Within vdW-DF-cx, lanthanum copper oxysulfide (LaCuOS) [P4/nmm, #129] is found to have a cell parameter a of 3.952 Å and a c lattice constant of 8.371 Å. As measured, it has a = 3.996, c = 8.517 Å (diffraction).

ytterbium vanadate (YbVO4) [I4_1/amd, #141] was studied in optB86b-vdW, where its cell parameter a equals 7.080 Å and its c lattice constant equals 6.257 Å. Measurements on it find a = 7.034, c = 6.243 Å (tetragonal).